With HSE06@PBE, we obtain for rhombohedral perovskite KNbO₃ (uniaxial [0001] strain of +1%) a calculated direct gap Eg,dir of 5.274 eV. Calculations on Ta₂MoHg (space group Fm3̄m, No. 225) with PBEsol (remark: without LO-TO splitting) yield an ω_max(Γ) of 188 cm⁻¹. With PBE, we obtain for ordered TaSi₀.₅Ge₀.₅ (space group Immm, No. 71) a density of states N(E) averaged over approximately EF ± 0.2 eV of 0.474 states/eV per atom and an average electron speed at the Fermi level of 6.661 10⁵ m/s. Calculations on InGa₂P₃ (space group P3m1, No. 156) (uniaxial [0001] strain of -1%) with PW91 yield a calculated direct gap Eg,dir of 1.016 eV. With PBE, we obtain for Ba4Hf3ZrO10S2 (space group P4mm) (+2% biaxial strain in the (001) plane) a hole effective mass (harmonic mean over directions) of 0.620 m₀ and a mean in-plane stress (negative in compression) of 5.888 GPa. Calculations on ScLa₂AlO₆ (space group R3, No. 146) with PBE yield a calculated density of 5.424 g/cm³, a mean nearest-neighbour (NN) spacing of 2.071 Å, an a-axis lattice constant of 5.823 Å, a cell parameter along the c axis of 13.94 Å and an average distance from the La site to its 6 nearest neighbors of 2.446 Å. Calculations on GeSi2N4 (space group Pm) with PBE yield a hole effective mass (harmonic mean over directions) of 1.227 m₀. With PBE, we obtain for Mg4ZrSnSi2N8 (space group P1) (remark: doubtful: it includes the strain energy of another functional's geometry) an E_f of -0.93 eV/atom. Calculations on Co₂NiCu (space group Cm, No. 8) with PBEsol yield a total magnetic moment per atom of 0.95 Bohr magnetons per atom. Calculations on Li2HgGeO4 (space group C2221) (+1.5% uniaxial strain along [010]) with PBEsol yield a first-shell Hg bond distance (max.) of 2.291 Å and a ⟨ε⊥⟩ of -0.502 %. Calculations on InCuO (space group Cmme, No. 67) with PBE yield an E_f of -0.47 eV/atom. Calculations on rock-salt GaN (biaxial ε∥ = -3%, (001) plane) with PBE yield a calculated density of 7.334 g/cm³, a mean nearest-neighbour (NN) spacing of 2.073 Å, a shortest Ga nearest-neighbour distance of 2.073 Å, a first-shell Ga bond distance (max.) of 2.207 Å and an out-of-plane strain normal to (001) of 3.285 %. In the lab, unstrained GaN (P63mc) shows a density of 6.1 g/cm³ (298 K). Calculations on WSnS₄ (space group P3m1, No. 156) with rVV10 yield a volume per atom of 21.2 Å3/atom. Calculations on Ag₂ZnSnTe₄ (space group Aem2, No. 39) with SevenNet-0 (machine-learned potential) yield a volume per atom of 33.5 Å3/atom. Calculations on Mn₃Co₃Sn₂ (space group P4̄m2, No. 115) with PBEsol yield an E_f of 0.08 eV/atom. Calculations on 14H-SiC (space group P3m1, No. 156) (biaxial ε∥ = -1.5%, (101̄0) plane) with GFN1-xTB (tight binding) yield a volume per atom of 11.0 Å3/atom. Experiment gives unstrained SiC (P3m1) a volume of 10.35 Å³/atom (diffraction).